Q: What does r²SCAN give for Y_{La} (site 2 of 2) in cubic lanthanum sesquioxide (1 of 16 replaced)?
A: The ΔE_sub is -0.31 eV.

Q: What does GGA-PBEsol give for a 2D form of Sn2Ge3S7Se3?
A: The calculated bandgap is 0.40 eV.

Q: What does GGA-PBE give for TiNbCN [R3m, #160]?
A: The cell parameter a is 3.087 angstrom and the lattice parameter c is 15.26 angstrom.

Task: estimate the r²SCAN+rVV10 result for a rutile vanadium(IV) oxide(100) slab (slab thickness = 6.8 Å).
Answer: near-Fermi-level density of states (DOS, window half-width ≈ 0.2 eV) 0.346 states/eV per atom and spin polarisation near the Fermi level 100 %

Experimentally, bulk ZnSe (wurtzite, P63mc) has a band gap of 2.8 eV (300 K, direct).
Q: What does HSE06@PBE give for a 2H-zinc monoselenide(10-10) slab (slab thickness = 13.8 Å)?
A: The calculated minimum direct energy gap is 2.687 eV.

Q: What does r²SCAN give for a neutral Li interstitial in α-cristobalite SiO2 [P41212] (24-atom cell, O-rich)?
A: The formation energy E_f is 1.64 eV.

Task: estimate the r²SCAN result for a HfTi5N6(100) slab [C2/m, #12] (slab thickness = 6.5 Å).
Answer: near-Fermi-level density of states (DOS, window half-width ≈ 0.2 eV) 0.358 states/eV per atom

Task: estimate the GGA-PBE result for a cuprous hydride(10-10) slab [P6_3mc, #186] (slab thickness = 12.2 Å).
Answer: conduction band minimum below the vacuum level 3.88 eV

Q: What does GGA-PBEsol give for v_{O}^{0} (site 1 of 3) in ordered Sn0.75Ge0.25O2 [Cmmm, #65] (48-atom supercell)?
A: The calculated widest gap in the density of states around EF is 1.365 eV and the calculated electronic gap between occupied and empty levels is 1.365 eV.

In experiments on Li2GeO3 (Cmc21), the optical gap is 6.0 eV.
Q: What does HSE06@PBE give for Li2GeO3 [Cmc21]?
A: The calculated bandgap is 5.57 eV.

Q: What does GGA-PBEsol give for N_{C}^{0} in Ta2Nb2CN3 [P3m1, #156] (32-atom supercell, elemental reference states) (remark: doubtful: it includes the strain energy of another functional's geometry)?
A: The formation energy E_f is -1.31 eV.

Q: What does r²SCAN give for Sb_{Ga}^{0} (next to 4 As) in Ga3AlAs3Sb [Pm, #6] (32-atom supercell, elemental reference states) (remark: doubtful: it includes the strain energy of another functional's geometry)?
A: The formation energy E_f is 2.13 eV.

Q: What does GGA-PBE give for AuTlGa [Imma, #74]?
A: The mass density is 11.63 g/cm³, the ⟨dNN⟩ is 2.876 angstrom, the cell parameter a is 6.025 angstrom, the lattice parameter b is 6.401 angstrom, the lattice parameter c is 6.974 angstrom and the mean nearest-neighbour (NN) distance of thallium for a coordination number of 15 is 3.429 angstrom.

Q: What does r²SCAN give for a Pb3SnSeTe3(110) slab [P4/mmm, #123] (slab thickness = 16.1 Å) (remark: doubtful: it includes the strain energy of another functional's geometry)?
A: The γ_surf is 0.14 J m⁻².

Task: estimate the PET-MAD-S 1.6 (machine-learned potential) result for HfTaNbC3 [Imm2].
Answer: cell volume per atom 11.5 Å³/atom

Q: What does GGA-PBEsol give for Sn_{Sb} in ordered InP0.5Sb0.5 [P-4m2, #115] (1 of 8 replaced)?
A: The cell parameter a is 4.371 angstrom, the lattice parameter c is 6.237 angstrom, the average distance from the dopant site to its 4 nearest neighbors is 2.745 angstrom and the relative change in volume per atom is 0.095 %.

Q: What does rigid-ion Morse (force field) give for the (110) face of bunsenite (nickelous oxide) (slab thickness = 4.5 Å) (remark: not the ground state)?
A: The γ_surf is 2.10 J m⁻².

Task: estimate the AM05 result for TiNbSi4 [Amm2, #38] (remark: doubtful: it includes the strain energy of another functional's geometry).
Answer: E_form -0.62 eV per atom

Task: estimate the HSE06@PBE result for an ordered Sn0.25Si0.75(11-20) slab [R3m, #160] (H-terminated 6.1 Å slab).
Answer: calculated bandgap 2.07 eV

Q: What does GGA-PBE give for a theta-aluminum(III) oxide(001) slab (slab thickness = 22.0 Å)?
A: The ⟨dNN⟩ is 1.789 angstrom, the film thickness (nucleus to nucleus) is 20.91 angstrom and the minimum interatomic distance is 1.715 angstrom.

In experiments on CsI (Pm-3m), the electron affinity is 0.1 eV.
Q: What does HSE06@PBE give for the (001) surface of CsI [Fm-3m] (3.8 Å film)?
A: The conduction band minimum below the vacuum level is 1.28 eV.

Q: What does GGA-PBEsol give for CsTlMg2Cl6 [P-6m2]?
A: The cell volume per atom is 26.0 Å³/atom.

Task: estimate the r²SCAN result for a ZrNbCN(11-20) slab [R3m, #160] (slab thickness = 9.6 Å).
Answer: workfunction 3.09 eV

Task: estimate the GGA-PBEsol result for v_{Ge}^{0} (site 1 of 2) in GeSi2N4 [Pm, #6] (28-atom supercell, elemental reference states).
Answer: formation energy E_f 9.11 eV